At the PBEsol level, the (001) surface of AlN (Fm-3m) (6.1 Å film) shows an IP of 4.94 eV. Experimentally, AlN (P63mc) has an ionisation energy of 9.5 eV (air-exposed epitaxial film, unchanged after sputter and anneal, synchrotron ARUPS).

According to PBEsol, the CuZnO$_2$ (110) surface (#51) (7.9 Å thick layer) has an IP of 4.76 eV.

According to SCAN, a sheet of beta-GaSe (P63/mmc) (3 layers) has an IP of 5.55 eV. In the lab, GaSe (P-6m2) shows an ionisation energy of 5.4 eV (ultraviolet photoemission in ultrahigh vacuum).

According to WC, the ScAlN$_2$ (11-20) surface (#166) (6.1 Å thick layer) has an IP of 3.68 eV.

At the PBEsol level, the HfTiO$_4$ (110) surface (#26) (3.6 Å thick layer) shows an IP of 7.47 eV.

At the PBE0@PBE level, the (010) surface of alpha-PbF2 (Pnma) (7.7 Å film) shows an IP of 8.03 eV.

According to PBE, the Si (111) surface (9.5-Å-thick slab passivated with hydrogen) has an IP of 4.84 eV.

At the r2SCAN+D3(BJ) level, an ultrathin sheet of Cd$_2$Br$_3$Cl shows an IP of 7.67 eV.

At the LDA level, the ilmenite-type MgGeO$_3$ (0001) surface (13.8 Å thick layer) shows an IP of 5.96 eV.

At the HSE06+D3(BJ) level, an ultrathin sheet of Sb$_2$TeS$_2$ shows an IP of 5.37 eV.

According to PBEsol, the SnSiO$_4$ (001) surface (#113) (11.9 Å thick layer) has an IP of 5.21 eV.

At the PBEsol level, the SnSiGe$_2$ (11-20) surface (#156) (6.2-Å-thick slab passivated with hydrogen) shows an IP of 5.01 eV.